[r2SCAN] ordered Si0.5Sn0.5 (Cm, no. 8), Ga atom occupying a Sn lattice site (next to 4 Si), 6.25% Ga: density of states N(E) averaged over approximately EF ± 0.4 eV = 0.112 states/eV per atom
[HSE06] MgZrNi2(010) surface (Amm2, no. 38), 8.4 Å film: density of states N(E) averaged over approximately EF ± 0.2 eV = 0.512 states/eV per atom
[HSE03] LaPt4Au8 (I4/mmm, no. 139): B0 = 142 GPa
[r²SCAN+SOC] SrY2Al9 (R-3m, no. 166), neutral Sr vacancy defect, 48-atom cell: density of states N(E) averaged over approximately EF ± 0.4 eV = 0.412 states/eV per atom
[PET-OMAD-S (machine-learned potential)] Sr4Ta2PN5 (P1, no. 1), middle pair: energy change ΔE on forming the pair from isolated defects = -0.511 eV
[AM05] CsLaCdTe3 (Cmcm, no. 63), neutral La on the Cd site, 36-atom cell: total magnetic moment per cell = 1 Bohr magnetons, largest single-site spin moment (m_max) = 0.192 Bohr magnetons
[r2SCAN] Ti3MoCo2Si2Ge (Pm, no. 6): density of states N(E) averaged over approximately EF ± 0.4 eV = 0.535 states/eV per atom
[r2SCAN] In4HgTe3 (P2/c, no. 13): density of states N(E) averaged over approximately EF ± 0.4 eV = 0.352 states/eV per atom
[SevenNet-l3i5 (machine-learned potential)] C40 CrSi2: V/N = 11.9 Å³/atom; vs expt.: volume 12.02 Å³/atom (diffraction)
[PBEsol+DMFT] PbVO3Cl (Pnma, no. 62), neutral O vacancy defect (2-fold site), 48-atom cell (remark: doubtful: the result may have an error that comes from the set-up or the analysis): largest persistent d-electron local moment in the paramagnet = 0.518 Bohr magnetons, highest instantaneous on-site magnetic moment of the d electrons = 1.580 Bohr magnetons
[PET-OMAD-S (machine-learned potential)] La3Rh2In3 (P31m), Cd substituting for In, 1 in 9: ΔE_sub = 0.25 eV
[PBEsol] CaIrO3-type MgGeO3, Mn atom occupying a Ge lattice site, 1 in 6: total magnetic moment per cell = 3 Bohr magnetons, largest single-site spin moment (m_max) = 2.503 Bohr magnetons
[PBEsol] CaFeTaO5 (C2/c, no. 15), neutral Fe on the Ca site, 32-atom cell: average outward relaxation of the first-neighbor shell around the defect = -0.057 Å, maximum displacement of a host atom from its unrelaxed position = 0.876 Å
[PBEsol] KMg3ZnBi3 (R3m, no. 160): V/N = 30.7 Å³/atom
[PET-OMAD-S (machine-learned potential)] In3Al2PN3As (Pm, no. 6) (remark: doubtful: the cells may differ in a second way, such as a distortion that only some of them made, so their differences needn't come from the stated change): V/N = 18.0 Å³/atom
[PET-OMat-S (machine-learned potential)] Nb4Ru4C3N (I4mm, no. 107): ω_max(Γ) of the simulation cell = 660.4 cm-1
[BEEF-vdW] Zr2VSe6 (R-3, no. 148), two-dimensional crystal, 1 layer: net spin moment = 0.12 μ_B/atom
[r²SCAN+D3(BJ)-ATM] CuBO2(110) surface (I-42d, no. 122), 12.2 Å film: electron affinity χ = 3.46 eV
[HSE06] MgB2S4(101) surface (I4/m, no. 87), 12.3 Å film: specific surface energy = 0.27 J m-2
[r²SCAN+rVV10] CsScMnBr6(11-20) surface (P312, no. 149), 6.8 Å film: largest single-site spin moment (m_max) = 4.464 Bohr magnetons
[PBEsol] InNiGe (F-43m): elastic stiffness coefficient c44 = 29.07 GPa, Poisson's ratio νH in the Hill approximation = 0.353, longitudinal wave speed cL in a polycrystal = 4.332 km/s, polycrystalline transverse sound velocity = 2.065 km/s, Debye temperature ΘD from the average sound velocity = 268.1 K
[r2SCAN] MnFeGa (I4mm, no. 107) (remark: doubtful: it relaxed to a cell whose proportions differ from the given one's by over 8%): longitudinal wave speed cL in a polycrystal = 5.278 km/s, polycrystalline transverse sound velocity = 2.941 km/s, Debye temperature ΘD from the average sound velocity = 407.2 K
[TM] Zr3Pd3NiAs4 (Pm): density of states N(E) averaged over approximately EF ± 0.4 eV = 0.316 states/eV per atom
[r2SCAN] CrRu2(100) surface (C2/m, no. 12), 18.5 Å film: specific surface energy = 2.84 J m-2